{"compound": "HfZrO4", "space_group": "P-4m2", "system": "+2.4% biaxial strain in the (001) plane, other dimensions held", "method": "DFT-r2SCAN", "electron effective mass m* [m_e]": 0.86}
{"compound": "Ni1 P1 S3", "space_group": "C2/m, #12", "system": "+3% uniaxial deformation along [100]", "method": "rev-vdW-DF2", "remark": "doubtful: the gap is so narrow that the bands may be inverted", "electron effective mass m* [m_e]": 1.25}
{"compound": "C₁₆H₁₄IN₃Se₂", "space_group": "P1, #1", "method": "r2SCAN+D3(BJ)", "remark": "doubtful", "electron effective mass m* [m_e]": 3.64}
{"compound": "Cd5 S1 Se5 Zn1", "space_group": "P3m1, #156", "method": "DFT-HSE06", "electron effective mass m* [m_e]": 0.13}
{"compound": "F6 Mn1 Na1 V1", "space_group": "P312, #149", "method": "DFT-r2SCAN", "remark": "doubtful", "electron effective mass m* [m_e]": 9.15}
{"compound": "Hf1 Mo2 S8", "space_group": "P3̄m1, #164", "method": "SCAN", "electron effective mass m* [m_e]": 0.70}
{"compound": "C₆H₅I₂N", "space_group": "P2₁2₁2₁, #19", "system": "+2% equibiaxial strain in (010)", "method": "r2SCAN+D3(BJ)-ATM", "electron effective mass m* [m_e]": 1.75}
{"compound": "C1 Cl1 La1 N2", "space_group": "P2₁/m, #11", "system": "-3.6% biaxial (001) strain at constant perpendicular cell length", "method": "revTPSS", "electron effective mass m* [m_e]": 1.40}
{"compound": "3R-MoSe₂", "space_group": "R3m, #160", "method": "LAK", "electron effective mass m* [m_e]": 0.58, "measured": "MoSe2 (1H monolayer, P63/mmc): electron mass 0.8 m_e (monolayer, temperature dependence of Shubnikov-de Haas oscillation amplitude)"}
{"compound": "Ba1 Pb1 Se4 Ti1", "space_group": "P2₁/m, #11", "method": "LAK", "electron effective mass m* [m_e]": 0.74}
{"compound": "Hf1 S4 Se2 Sn2", "space_group": "P3̄m1, #164", "method": "r2SCAN+D3(BJ)", "electron effective mass m* [m_e]": 0.45}
{"compound": "Cd2 Pb3 S5", "space_group": "I4/mmm, #139", "system": "+1.5% equibiaxial strain in (100)", "method": "DFT-r2SCAN", "electron effective mass m* [m_e]": 0.27}
{"compound": "C5 Fe1 S5", "space_group": "C2/c, #15", "method": "DFT-HSE06", "electron effective mass m* [m_e]": 2.84}
{"compound": "Li5 P1 Se1", "space_group": "P4/mmm, #123", "method": "DFT-PBEsol", "electron effective mass m* [m_e]": 0.46}
{"compound": "B1 Mg2 N3 Zn1", "space_group": "P6₃/mmc, #194", "system": "-2.25% biaxial (0001) strain at constant perpendicular cell length", "method": "DFT (LDA)", "electron effective mass m* [m_e]": 0.25}
{"compound": "H1 S2 V1", "space_group": "R3m, #160", "system": "+3% uniaxial deformation along [11̄00]", "method": "DFT (LDA)", "remark": "doubtful", "electron effective mass m* [m_e]": 1.05}
{"compound": "O8 S1 Se1 Te2", "space_group": "Cm, #8", "system": "+1% uniaxial deformation along [010]", "method": "DFT-PBEsol", "electron effective mass m* [m_e]": 0.49}
{"compound": "ordered NbBr₃.₅Cl₀.₅", "space_group": "Cm, #8", "method": "rVV10", "electron effective mass m* [m_e]": 1.77}
{"compound": "HBr phase III", "system": "+1.2% equibiaxial strain in (001)", "method": "DFT-r2SCAN", "electron effective mass m* [m_e]": 0.38}
{"compound": "Ag1 Cd1 K1 S2", "space_group": "P2/c, #13", "method": "OFR2", "electron effective mass m* [m_e]": 0.46}
{"compound": "F5 I1", "space_group": "Cmc2₁, #36", "method": "DFT (LDA)", "remark": "doubtful", "electron effective mass m* [m_e]": 1.74}
{"compound": "C₅H₁₀N₁₀O₂", "space_group": "P1̄, #2", "system": "at p = 2 GPa", "method": "rVV10", "remark": "doubtful", "electron effective mass m* [m_e]": 4.90}
{"compound": "C1 F3 I3 Si1", "space_group": "C2/m, #12", "method": "HSE06+D3", "electron effective mass m* [m_e]": 1.10}
{"compound": "SiH4", "space_group": "I-43m", "system": "at 1 GPa", "method": "optB88-vdW", "electron effective mass m* [m_e]": 0.83}